Computed values

MGGAC gives AgAuZnSiS₄ [I-4] ((001) biaxial strain, ε_∥ = +2%, ε_⊥ = 0) a theoretical smallest direct gap of 1.626 eV. GW (G0W0@PBEsol) gives Ba₂LaSbO₆ [R-3] (-1.5% biaxial strain parallel to (0001)) a theoretical smallest direct gap of 6.107 eV. HSE12s predicts that ZrTiSnS₆ [R3] (+1% biaxial strain parallel to (0001)) has a theoretical smallest direct gap of 1.816 eV. HISS predicts that Sr₂Se₃ [P-1] has a theoretical smallest direct gap of 2.307 eV. As measured, Bi2O3 (P-421c) has a band gap of 2.58 eV (β, tetragonal). PBEsol+D3 predicts that tetragonal beta-Bi₂O₃ has a theoretical smallest direct gap of 1.588 eV. DD-r2SCANH predicts that MgTeMoO6 [P21212] (+3% biaxial strain in the (001) plane, other dimensions held) has a theoretical smallest direct gap of 5.108 eV. evGW0@PBEsol predicts that La₂Y₂O₄I₃Br [I4mm] (at the lattice parameters of La₂Bi₂O₄I₃Br) has a theoretical smallest direct gap of 5.579 eV. When unstrained MgGeO3 (Pbca) is measured, the optical gap is 5.68 eV (polycrystal, 295 K, diffuse reflectance). HSE06 gives post-perovskite MgGeO₃ [Cmcm] (-0.5% biaxial strain parallel to (001)) a theoretical smallest direct gap of 4.834 eV. HSE06 gives K₂MgPbI₆ [Fm-3m] a theoretical smallest direct gap of 3.150 eV. r2SCAN0 predicts that double perovskite Sr2AlTaO6 [Fm-3m] (+1.5% biaxial strain in the (110) plane, other dimensions held) has a theoretical smallest direct gap of 6.118 eV and a median energy of the optical transitions of 12.14 eV. rVV10 gives C8H18N2Te4 [C2/m] (-1.5% biaxial strain in the (100) plane) a theoretical smallest direct gap of 0.930 eV. LDA predicts that Pb₃Hg₂S₄Se [I-4m2] has a theoretical smallest direct gap of 0.701 eV. HSE06 gives SrVAsO₆ [P312] a theoretical smallest direct gap of 3.280 eV. HSE06 predicts that MgAl₂GeN₄ [I-42m] has a theoretical smallest direct gap of 4.747 eV, a shear modulus (Hill average) of 110.1 GPa, a Young's modulus (Hill average) of 277.4 GPa, an elastic constant C11 of 284.2 GPa, an elastic constant C12 of 137.2 GPa and an elastic constant C13 of 158.6 GPa. HSE06 gives Cd3STe2 [Imm2] a theoretical smallest direct gap of 1.461 eV. LDA gives a 2D slab of Ge₂Bi₂S₅ a theoretical smallest direct gap of 0.810 eV.